{"formula": "NbNiB2", "sg": "Pnma", "case": "(001) face, 4.1 Å film", "xc": "HSE12", "electron work function [eV]": 4.70}
{"formula": "GaSF", "sg": "P3m1", "xc": "r2SCAN+D3(BJ)", "directionally averaged hole effective mass (harmonic mean) [mₑ]": 1.850}
{"formula": "YPdBC", "case": "film, in (100) orientation,, about 9 Å thick (on the ordered crystal's own axes), with Cu for the outermost Pd", "xc": "PBEsol", "electron work function [eV]": 3.48}
{"formula": "SnAsSe3", "sg": "P63mc", "case": "sheet, 3 layers", "xc": "rev-vdW-DF2", "average DOS within approximately ±0.2 eV of the Fermi level [states/eV per atom]": 0.517}
{"formula": "AgAuSn8", "sg": "P2/c", "xc": "PBEsol", "calculated band gap [eV]": 0.00}
{"formula": "Na4Al2Sc2Te3Se5", "sg": "Cm", "xc": "HSE06", "atomic volume [A^3/atom]": 24.5}
{"formula": "CdSbO2Cl", "sg": "P2_1/m", "case": "(010) face, 10.0 Å film", "xc": "HISS+SOC", "calculated band gap [eV]": 4.09}
{"formula": "orthorhombic tin selenide", "sg": "Pnma", "xc": "rev-vdW-DF2", "atomic volume [A^3/atom]": 27.2, "experiment": "SnSe (Fm-3m): volume 27.27 Å³/atom (diffraction)"}